DFT results

Calculations on CaVSeO6 [P-31c] with r2SCAN and HSE06 yield an electronic part of the relative permittivity (ε_el) of 3.95, an ε_ion of 9.19, a refractive index of 1.99, a linear birefringence of 0.354, a reflectance R (hν < E_g) of 0.109 and an electronic polarizability α_e of 12.6 Å³ per formula unit.

With r2SCAN+U, we obtain for Mg2MnWO6 [R3] (temperature: 600 K) a 100 × F_cubic/F_harmonic at classical thermal displacements of 23, a percentage contribution of four-phonon processes to the scattering of heat-carrying phonons of 10 and a coherences' conductivity κ_C as a percentage of total lattice thermal conductivity of 19.

Calculations on Sr2CaSe3 [P-3m1] with r2SCAN and r2SCAN+rVV10 yield a low-frequency dielectric constant of 10.

With HSE06 + spin-orbit coupling, we obtain for hole transport in MgCdGe2P4 [I-4] a S (300 K, doping 1e+18 cm⁻³) of 435 μV/K, a S (300 K, doping 1e+19 cm⁻³) of 259 μV/K, a S (300 K, doping 1e+20 cm⁻³) of 142 μV/K and a S (300 K, doping 1e+21 cm⁻³) of 57 μV/K.

With r2SCAN meta-GGA, we obtain for ZnBeSe2 [Pna2_1] (remark: signs depend on the cell's orientation) an optical-phonon contribution to the Pockels tensor element r33 of -0.34 pm/V, an optical-phonon contribution to the Pockels tensor element r23 of -0.05 pm/V, an optical-phonon contribution to the Pockels tensor element r42 of 0.05 pm/V, an optical-phonon contribution to the Pockels tensor element r51 of 0.00 pm/V and an optical-phonon contribution to the Pockels tensor element r13 of 0.12 pm/V.

With r2SCAN + spin-orbit coupling, we obtain for electrons as charge carriers in β-NaAlO2 a S (600 K, doping 1e+18 cm⁻³) of -477 μV/K, a S (600 K, doping 1e+19 cm⁻³) of -282 μV/K and a S (600 K, doping 1e+20 cm⁻³) of -112 μV/K.

Calculations on hole transport in ordered CdTe0.5Se0.5 [P-4m2] with HSE06 + spin-orbit coupling yield a peak τ-scaled power factor σS²/τ at room temperature under the constraint abs(S) ≥ 100 μV K⁻¹ of 5.6 ×10¹⁰ W/(m K² s).

With r2SCAN meta-GGA, we obtain for CaAu2O4 [I41/a] (at 600 K) a κ_L of 5.4 W/m·K, an isotopically pure lattice thermal conductivity of 5.4 W/m·K, a κ_L at 100 nm grain size of 3.7 W/m·K, a lattice component of thermal diffusivity of 1.8 mm²/s, an isochoric heat capacity Cv of 2.97 MJ/(m³ K) and a heat-capacity-weighted anharmonic linewidth (% of frequency) of 2.3.

With r2SCAN meta-GGA, we obtain for double perovskite La2MgHfO6 a Hf rms displacement from equilibrium along a, ⟨u_a²⟩^(1/2), at 298 K of 0.058 Å, a root-mean-square displacement of hafnium atoms along b at 298 K of 0.059 Å, a root-mean-square displacement of hafnium along the c axis at 298 K of 0.058 Å, an O rms displacement from equilibrium along a, ⟨u_a²⟩^(1/2), at 298 K of 0.082 Å, a root-mean-square displacement of oxygen atoms along b at 298 K of 0.085 Å and a root-mean-square displacement of oxygen along the c axis at 298 K of 0.084 Å.

With r2SCAN meta-GGA, we obtain for Th2N2S [P-3m1] an average frequency weighted by the Th partial VDOS of 125 cm-1, an average frequency weighted by the N partial VDOS of 440 cm-1 and an average frequency weighted by the S partial VDOS of 212 cm-1.

Calculations on Sc2O2(SeO3) [P2_1/c] with r2SCAN meta-GGA yield an E above hull of 0.0 meV per atom, an energy of cohesion of 5.85 eV per atom and a calculated density of 3.84 g/cm3.

With r2SCAN + spin-orbit coupling, we obtain for electrons in Sr2SnBiP [P21/m] (remark: The undoped crystal's own electrons and holes change the coefficient by 10 μV/K or more up to 10¹⁸ per cm³ at 600 K and up to 10¹⁹ at 900 K, and the second set's often at heavier doping and lower temperature too. Those values hang on the gap, and on giving electrons and holes the same relaxation time. r2SCAN usually makes a gap too narrow. HSE06 gives these bands a gap of 0.40 eV) a S (900 K, doping 1e+18 cm⁻³) of -194 μV/K, a S (900 K, doping 1e+19 cm⁻³) of -220 μV/K, a S (900 K, doping 1e+20 cm⁻³) of -137 μV/K and a S (900 K, doping 1e+21 cm⁻³) of -84 μV/K.

With r2SCAN meta-GGA, we obtain for Cu2ZnSiTe2S2 [C2] an average static dielectric constant of 11.1, a mean polar optical phonon energy of 32 meV and a mean energy of the phonon modes ⟨E_ph⟩ of 23 meV.

With r2SCAN+rVV10, we obtain for alpha-Cs3Sb2Cl9 [P-3m1] a computed smallest valence-to-conduction band separation at the same k-point of 2.53 eV and a computed band gap in the presence of spin-orbit coupling of 2.18 eV. Experimentally, it has an optical gap of 3.09 eV (powder). Experimentally, Cs3Sb2Cl9 (orthorhombic beta phase, Pnma) has an optical gap of 2.98 eV (UV-vis diffuse reflectance).

With r2SCAN+U, we obtain for Al4Cr2O9 [P-3c1] (at 300 K) a frequency at 50% cumulative lattice thermal conductivity of 119 cm-1 and a frequency at 90% cumulative lattice thermal conductivity of 257 cm-1.

With r2SCAN+rVV10, we obtain for Cd4TeSeS2 [I-42m] (temperature: 300 K) a κ_L of 4.2 W/m·K, an isotopically pure lattice thermal conductivity of 4.3 W/m·K, a κ_L at 100 nm grain size of 2.1 W/m·K, a lattice component of thermal diffusivity of 3.0 mm²/s, an isochoric heat capacity Cv of 1.40 MJ/(m³ K) and a heat-capacity-weighted anharmonic linewidth (% of frequency) of 2.2.